First-principles data

GGA-PBEsol gives NdYTa₂O₈ (space group P2, #3) a ΔHf of -3.32 eV atom⁻¹.

Stillinger-Weber (force field) predicts that ZnHg₃Cd₄Te₈ (space group C2, #5) has a Hill shear modulus of 17.97 GPa, a Hill-averaged Young's modulus of 47.44 GPa, a Γ-point frequency of the computational cell's topmost phonon branch of 247.9 1/cm, an energy relative to the composition-weighted average of ZnCdTe₂ and HgCdTe₂ in their I4̄2d forms of 2.295 meV/atom, a ν_VRH of 0.320 and a longitudinal sound speed in the polycrystalline material of 3.185 km s⁻¹.

LDA predicts that a Sn atom occupying an Al lattice site (SnAl) (site 3 of 4) in Al₄TeSeS₂ (space group P3m1, #156) (1 in 16) (remark: doubtful: it includes the strain energy of another functional's geometry) has a ΔE_sub of 1.07 eV.

GGA-PBE gives the neutral Nb vacancy (VNb) (site 1 of 2) in ordered Ta₀.₄Nb₀.₆N (space group P6̄m2, #187) (40-atom cell, from the pure elements) (remark: doubtful: it includes the strain energy of another functional's geometry) a defect formation enthalpy ΔHf of 3.41 eV.

GGA-PBEsol predicts that the neutral Si vacancy (VSi) (site 1 of 13) in GeSi₁₃ (space group R3m, #160) (42-atom cell) has a mean outward displacement of first-shell atoms from the defect site of -0.482 Å and a maximum displacement of a host atom from its unrelaxed position of 1.117 Å.

SevenNet-l3i5 (machine-learned potential) predicts that PtCu₄(001) (space group Immm, #71) (13.0 Å film) has a γ_surf of 1.83 J/m².

GGA-PBE predicts that cubic magnesium phosphide (remark: doubtful: it includes the strain energy of another functional's geometry) has a ΔHf of -0.61 eV atom⁻¹. Measurements on it find a formation enthalpy of -466 kJ/mol (cubic).

GGA-PBE gives W7Mo (space group P-4m2) a calculated bandgap of 0.00 eV.

GGA-PBE gives alpha-lanthanum dicarbide(110) (13.8 Å film) (remark: doubtful: it includes the strain energy of another functional's geometry) a γ_surf of 0.51 J/m².

GGA-PBE predicts that the neutral Pt vacancy (VPt) in PtNiSi (space group I4̄m2, #119) (24-atom cell) has a density of states within about 0.4 eV of the Fermi energy of 0.467 states/eV per atom.

GGA-PBEsol predicts that an Ag atom occupying an Au lattice site (AgAu) in LaAu (space group Cmcm, #63) (under -0.5% of biaxial strain in the (001) plane, 1 in 12) has a density of states within about 0.4 eV of the Fermi energy of 0.845 states/eV per atom.

r²SCAN gives the (010) surface of TaNbP2 (space group Pc) (14.1 Å film) a conduction band minimum below the vacuum level of 3.79 eV.

GGA-PBE predicts that a two-dimensional structure of litharge (lead(II) oxide) (4 layers) has a valence band maximum below the vacuum level of 4.13 eV.

r²SCAN predicts that ScBiO₂Se (space group Cmcm, #63) (remark: doubtful: it includes the strain energy of another functional's geometry) has an energy relative to the composition-weighted average of Bi₂O₂Se and Sc₂O₂Se in their I4/mmm forms of 41.23 meV/atom.

GGA-PBEsol predicts that Al3GaAs2Sb2 (space group Pmm2) has a bulk modulus of 61 GPa.

r²SCAN predicts that MgSb2O6 (space group P42/mnm) has a ΔHf of -1.95 eV atom⁻¹. Experimentally, MgSb2O6 (P42/mnm) has a formation enthalpy of -1743 kJ/mol (bystromite (tetragonal), powder, 298.15 K, high-temperature oxide melt solution calorimetry).